Task: estimate the r2SCAN result for Cu2ZnSiSe4 in Pmn21.
Answer: density ρ 5.28 g/cm³, formation energy ΔE_cp relative to the most competing phases 2 meV per atom and cohesion energy 3.50 eV/atom
Measurements on it find a density of 5.25 g/cm³ (orthorhombic, calculated from lattice parameters).

Task: estimate the r2SCAN result for ScNi3Zn9 in C2/m.
Answer: net magnetization 0.00 μB per atom

Q: What does HSE06+D3 give for As1 Cd1 P1 Sn1 in I2_12_12_1?
A: The mean atomic volume is 25.7 Å³/atom.

Q: What does r2SCAN give for Ir1 Si15 Zr48 in P1?
A: The net magnetization is 0.00 μB per atom.

Task: estimate the HSE06 result for O5 Sc2 Zr1 in Pnma.
Answer: calculated smallest direct band-gap energy E_g,dir 4.59 eV and calculated band gap in the presence of spin-orbit coupling 4.59 eV

Task: estimate the r²SCAN+U result for CaGeO3 perovskite in Pnma.
Answer: density ρ 5.15 g/cm³
Measurements on it find a density of 5.17 g/cm³ (perovskite).

Task: estimate the r²SCAN+U result for II-Ni4Nb2O9.
Answer: density ρ 5.90 g/cm³ and formation energy ΔE_cp relative to the most competing phases 12 meV per atom

Q: What does r²SCANh give for Ag2 Hf1 O8 P2 in P-1 (spin-restricted)?
A: The calculated smallest direct band-gap energy E_g,dir is 3.49 eV and the density ρ is 5.30 g/cm³.

Q: What does PBEsol give for the (021) face of α-PbO2-type germanium dioxide?
A: The surface energy γ is 1.20 J m⁻².

Task: estimate the r²SCAN+rVV10 result for Bi6 In2 Sr5 in Pbam.
Answer: density ρ 6.94 g/cm³, formation energy ΔE_cp relative to the most competing phases -18 meV per atom and cohesion energy 3.19 eV/atom

Q: What does r2SCAN give for Mo1 N2 Zr2 in P4/nmm?
A: The K_0 is 260 GPa.

Task: estimate the HSE06 result for Ge2 K2 O7 Zr1 in C2/c.
Answer: mean atomic volume 14.7 Å³/atom
As measured, it has a volume of 14.42 Å³/atom (diffraction).

Q: What does r2SCAN give for the V_O^0 defect in O1 Te1 Zr1 in P4/nmm (O-rich chemical potentials)?
A: The E_form is 5.20 eV.

Task: estimate the HSE06 result for Ag1 As1 F7 in Pnma.
Answer: calculated smallest direct band-gap energy E_g,dir 3.03 eV and calculated band gap in the presence of spin-orbit coupling 2.87 eV

Task: estimate the r2SCAN result for Zr2PS2 in R-3m.
Answer: ΔE_f -1.67 eV/atom

Q: What does r2SCAN give for the (101) face of Sr2MnSi2O7 melilite?
A: The ionisation energy is 3.88 eV.